DFT results

compound & space group & case & theory & remark & result & experiment \\
\hline
MnFeCo & P3m1, #156 & +2.4% strain applied along the [11$\bar{2}$0] axis & GGA-PBEsol & doubtful & magnetic moment per atom 0.11 μB/atom & - \\
Mg3B2O6 & Pnnm & -1.5% biaxial strain in the (010) plane & GGA-PBEsol & - & volume per atom 9.1 Å³/atom & unstrained Mg3B2O6 (Pnnm): volume 9.29 Å³/atom (diffraction) \\
ReO3-type tungsten(VI) oxide & - & (001) in-plane biaxial strain of +3%, no out-of-plane cell relaxation & GGA-PBE & without LO-TO splitting & top zone-centre optical mode 525 cm⁻¹ & - \\
scandium niobate & Cmmm, #65 & - & SevenNet-l3i5 (machine-learned potential) & - & G$_{Hill}$ 81.08 GPa; E$_{VRH}$ 212.3 GPa & - \\
B$_2$NAs & P$\bar{4}$m2, #115 & (110) in-plane biaxial strain of +1%, no out-of-plane cell relaxation & r²SCAN & - & strain energy 2.918 meV atom⁻¹; average in-plane stress (tensile positive) 5.105 GPa & - \\
YLuO$_3$ & R$\bar{3}$c, #167 & - & GGA-PBEsol & - & volume per atom 13.8 Å³/atom & - \\
GeSSe & - & sheet & LDA & doubtful & conduction band minimum below the vacuum level 5.99 eV & - \\
ZrTiH$_4$ & C2/m, #12 & -2% (001) biaxial strain & MACE-MPA-0 (machine-learned potential) & - & volume per atom 8.2 Å³/atom & - \\